Simulation summary

compound  space group  case  functional  remark  result  experimental value
Ga2TeSe  C2/m  sheet, 2 layers  HSE06+D3(BJ)  -  calculated minimum direct band gap 1.915 eV; hole effective mass m_h* harmonically averaged over directions 2.050 m_0  GaTe0.5Se0.5 (alloy, monoclinic, C2/m): band gap = 1.8 eV (nanostructure, photoluminescence)
AlSc₄Zn₃  R-3m  -  vdW-DF-C09  doubtful: it includes the strain energy of another functional's geometry  enthalpy of formation -0.39 eV atom⁻¹  -
CaB2H8  P42/m  Ge substituting for B, 1 in 8  r²SCAN-L  -  net spin magnetization integrated over the cell 1 μB; maximum site-projected spin moment 0.115 μB  -
Bi₄PdRh  P4/mmm  -  r²SCAN  -  a 4.762 Å; cell length c 6.775 Å; ρ 11.30 g/cc; mean nearest-neighbour distance 2.905 Å; average bond length from Pd to its 8 closest atoms 2.948 Å  -
Au₄HfMn  P4/mmm  (101) face, film thickness 9.6 Å  PBEsol+DMFT  -  calculated electronic band gap 0.00 eV  -
HfTiGe2O8  Imm2  neutral Ti-on-Ge antisite (site 2 of 2), 24-atom cell, from the pure elements  HSE06  -  energy of formation -4.85 eV  -
D1a Cu₄Ti  -  (100) face, film thickness 5.8 Å  GGA-PBEsol  -  average DOS within approximately ±0.2 eV of the Fermi level 0.855 states/eV per atom  -
BeHSbSr  P3m1  neutral native Be interstitial, vs. pure elements, 72 atoms/cell  r²SCAN+D4  -  energy of formation 3.76 eV  -
SrAg2Te2  P-3m1  (11-20) surface, 11.6 Å film  HSE06  -  electron affinity (EA) 2.90 eV  -
V3Al  P4/mmm  -  HSE06  doubtful: it includes the strain energy of another functional's geometry  enthalpy of formation -0.23 eV atom⁻¹  -
CaP₄Y₂Zr  P2/m  Ti replacing Y (site 2 of 2), substitution level 1/8  PET-OMAD-S (machine-learned potential)  -  substitutional energy 0.85 eV  -
Y2ScNiCu2Al3  Amm2  -  HSE06  -  average DOS within approximately ±0.4 eV of the Fermi level 0.560 states/eV per atom  -
In₆La₅Y  Immm  -  PET-OMat-S (machine-learned potential)  -  enthalpy of formation -0.52 eV atom⁻¹  -
Pb₄S₅Sn  C2/m  (010) face, film thickness 8.3 Å  LDA  -  ionisation energy 4.71 eV  -
Mg₂Pt₃Sc₂  R-3m  (10-11) face, film thickness 11.6 Å  GGA-PBEsol  -  calculated electronic band gap 0.00 eV  -
BN₄PSi  R3  neutral N vacancy defect (3-fold site), supercell of 56 atoms  HSE06  -  maximum atomic displacement in the host lattice 0.284 Å  -
Sr2Ta2O7  C2/m  (110) surface, 11.2 Å film  HSE12s+SOC  -  electron affinity (EA) 1.64 eV  -
Zr12In3Ga  P4/mmm  neutral In-on-Zr antisite (site 2 of 5), 32-atom cell  HSE06  -  average DOS within approximately ±0.4 eV of the Fermi level 0.691 states/eV per atom  -
HgZn5Te6  P-4m2  neutral Zn vacancy (site 2 of 3), 24-atom cell, from the pure elements  r²SCAN  -  energy of formation 2.70 eV  -
KScS2  R-3m  (11-20) surface, 7.6 Å film  r²SCAN  -  electron affinity (EA) 2.42 eV  -
TiPtSTe3  P3m1  -  MS-B86bl  -  average DOS within approximately ±0.4 eV of the Fermi level 0.511 states/eV per atom; spin polarization ratio near the Fermi energy 31.11 %; maximum site-projected spin moment 0.245 μB  -
FeMn₇Ni₂Pd₆  C2  -  HSE06  not the ground state  average DOS within approximately ±0.4 eV of the Fermi level 0.229 states/eV per atom; spin polarization ratio near the Fermi energy -8.25 %; maximum site-projected spin moment 4.271 μB  -
AlCaIr₂Zr  I-4m2  -  GGA-PBEsol  -  calculated electronic band gap 0.00 eV  -
B₂Ba₂MgS₆  C2/m  (100) face, film thickness 9.9 Å  MGGAC  -  ionisation energy 4.69 eV  -